Calculated properties

cubic ZnTe, +1.12% shear, axes [110] and [001] by HSE06 → computed smallest direct gap 2.109 eV, hole mass (harmonic mean over directions) 0.233 m_e, energy relative to the unstrained cell -0.083 meV/atom, shear stress 0.345 GPa; vs expt.: unstrained ZnTe (F-43m): band gap 2.26 eV (298 K); unstrained ZnTe (zincblende, F-43m): hole mass 0.65 m_e
C₁₈H₁₄O₂Se₂ (P1̄, #2), under biaxial strain of -1.5% in the (010) plane by r2SCAN+rVV10+SOC → computed smallest direct gap 1.063 eV
Zn3PbCd6S2Te8 (P1) by GGA-PBEsol → computed smallest direct gap 0.738 eV
CuGaSi₂O₆ (R3, #146), under biaxial strain of +2% in the (0001) plane by HSE06 → computed smallest direct gap 2.466 eV, energy relative to the unstrained cell 11.77 meV/atom, mean in-plane stress, positive in tension 10.71 GPa
Sr₂SnH₈ (C2/m, #12), under biaxial strain of +1% in the (001) plane by TASK → computed smallest direct gap 3.860 eV
LaAgSeSO₈ (P3m1, #156), (0001) biaxial strain, ε∥ = +2.4%, ε⊥ = 0 by HSE06 → computed smallest direct gap 5.006 eV, energy relative to the unstrained cell 5.666 meV/atom, mean in-plane stress, positive in tension 2.581 GPa
In₇Te₁₀ (R32, #155) by HSE06 → computed smallest direct gap 1.777 eV
In₄SnSe₈ (R3m, #160), uniaxial [11̄00] strain of +1.5% by HSE06 → computed smallest direct gap 0.453 eV
Nb₃TeI₇ (P3m1, #156) by r2SCANh → computed smallest direct gap 1.185 eV
HMgOF (Pmn2₁, #31) by QSGW → computed smallest direct gap 10.32 eV
C₂H₈FN₄O₄P (Cc, #9) by HSE06+D3 → computed smallest direct gap 6.695 eV
C₃HClTe₃ (P2₁/c, #14), at p = 2 GPa by r2SCAN+rVV10+SOC → computed smallest direct gap 1.092 eV
Cd₅OSe₄ (I4̄m2, #119), using the Cd₅OS₄ cell parameters by HSE06 → computed smallest direct gap 1.428 eV
AlGeTaO₆ (P4₂nm, #102) by GLLB-SC → computed smallest direct gap 4.492 eV
Au₂InBS₄ (I4̄, #82) by HSE06 → computed smallest direct gap 1.354 eV
MgGeZnSe₃ (P3m1, #156) by HSE06 → computed smallest direct gap 1.572 eV
Ga₂TeSe (P3m1, #156) by sX-LDA → computed smallest direct gap 0.900 eV, hole mass (harmonic mean over directions) 0.222 m_e; vs expt.: GaTe0.5Se0.5 (alloy, monoclinic, C2/m): band gap 1.8 eV (nanostructure, photoluminescence)
BaSrZr₂As₄O₁₆ (C2/m, #12) by revPBE0 → computed smallest direct gap 6.321 eV
CSe2 (P42/mnm) by GLLB-SC → computed smallest direct gap 3.425 eV
RbMgAs (P4/nmm, #129) by rSCAN → computed smallest direct gap 1.624 eV
Mg₂ZnSe₂Te (I4̄m2, #119), +2.25% shear, axes [100] and [001] by r²SCAN → computed smallest direct gap 2.215 eV
Mg₃CdZn₂Se₆ (Cm, #8) by HSE06 → computed smallest direct gap 2.716 eV
SrSc₂O₄ (Ama2, #40) by r2SCANh → computed smallest direct gap 4.855 eV
BeMg3S2Se2 (R3m) by TASK → computed smallest direct gap 4.525 eV